DFT results

## calcite-type MgCO3
PBE results
computed bandgap: 4.91 eV

## NaCl-type HfC, +3% [001] uniaxial strain, lateral dimensions fixed
PBE results
computed bandgap: 0.00 eV

## HgLu (Pm-3m, No. 221), fixed LuAu cell
r2SCAN+SOC results
computed bandgap: 0.00 eV

## hexagonal VSi2
PBE results
computed bandgap: 0.00 eV
measured: band gap 0 eV (a metal, no gap)

## TiZrN2 (R-3m, No. 166)
r²SCAN results
computed bandgap: 0.00 eV

## omeiite (OsAs2) (Pnnm)
LDA results
computed bandgap: 0.47 eV
measured: optical gap 0.9 eV (300 K, direct)

## GaYN2 (P3m1, No. 156), -2% equibiaxial strain in (0001)
GLLB-SC results
computed bandgap: 2.28 eV

## KLiTe (P4/nmm), at 1 GPa
GW (G₀W₀@PBEsol) results
computed bandgap: 4.00 eV

## wurtzite AlN
GW (G₀W₀@PBE) results
computed bandgap: 5.65 eV
measured: band gap 6.2 eV (wurtzite, 298 K)

## Zn2SrSb2 (P-3m1, No. 164), +1.5% equibiaxial strain in (0001)
r²SCAN results
computed bandgap: 0.00 eV
measured: unstrained Zn2SrSb2 (P-3m1): band gap 0.27 eV (polycrystal, thermal gap from the Seebeck maximum)

## AlMoWTa (F-43m, No. 216)
LDA results
computed bandgap: 0.00 eV

## Al2Zr4CN (P-3m1, No. 164)
WC results
computed bandgap: 0.00 eV

## AlSb (F-43m), +2.25% uniaxial strain along [111]
HSE06@PBE results
computed bandgap: 1.63 eV
measured: unstrained AlSb (zincblende, F-43m): band gap 1.6 eV (0 K)

## TaInN2 (P3m1)
HSE06+D3(BJ)-ATM results
computed bandgap: 0.31 eV

## HgBa (Pm-3m, No. 221)
PBE results
computed bandgap: 0.00 eV
measured: band gap 0 eV (CsCl type, a metal, no gap)

## zincite (ZnO), (0001) biaxial strain, ε_∥ = +2%, ε_⊥ = 0
GW (G₀W₀@PBE) results
computed bandgap: 1.76 eV
measured: unstrained ZnO (wurtzite, P63mc): band gap 3.44 eV (single crystal, 10 K, photoluminescence)

## rock-salt MgSe (Fm-3m)
PBEsol results
computed bandgap: 1.78 eV
measured: MgSe (zinc blende, F-43m): band gap 4.05 eV (300 K)

## cubic BaF2 (Fm-3m, No. 225)
PBE0@PBE results
computed bandgap: 9.72 eV
measured: band gap 10.6 eV (probably a direct gap, at 298 K, by two-photon absorption)

## TiNb2Al (P4/mmm)
LDA (VWN) results
computed bandgap: 0.00 eV

## PdK2Br4 (P4/mmm, No. 123)
r²SCAN results
computed bandgap: 1.40 eV
measured: optical gap 1.82 eV (single crystal, 8 K, optical absorption)

## TaTiMo (P3m1), on the lattice of TaWMo
PBEsol results
computed bandgap: 0.00 eV

## CsCl (Fm-3m, No. 225), fixed RbCl cell
WC results
computed bandgap: 4.96 eV
measured: unstrained CsCl (Pm-3m): band gap 8.1 eV

## Ti3Sb (P63/mmc)
rev-vdW-DF2 results
computed bandgap: 0.00 eV
measured: Ti3Sb (Pm-3n): band gap 0 eV (a metal, no gap)

## cubic GaAs, [110] axis strained uniaxially by -1.2%
HSE06@PBE results
computed bandgap: 1.10 eV
measured: unstrained GaAs (zincblende, F-43m): band gap 1.42 eV (298 K)

## Li2CN2 (I4/mmm), -1.5% biaxial strain in the (001) plane
r²SCAN results
computed bandgap: 4.13 eV

## tetragonal BaO2 (I4/mmm)
HSE06@PBE results
computed bandgap: 3.89 eV

## antifluorite K2Se, at 2 gigapascals
PBE0@PBE results
computed bandgap: 4.01 eV

## AlGa2InP4 (P-4m2, No. 115)
LDA results
computed bandgap: 1.31 eV

## beta-SiC
PBE results
computed bandgap: 1.38 eV
measured: band gap 2.2 eV (3C, 298 K)

## LiNO3 (R-3c, No. 167), +1.6% equibiaxial strain in (0001)
HSE06@PBE results
computed bandgap: 5.25 eV

## InOF (R-3m, No. 166)
HSE06@PBE results
computed bandgap: 3.14 eV

## GaB2P3 (I-4m2, No. 119)
MS2 results
computed bandgap: 0.92 eV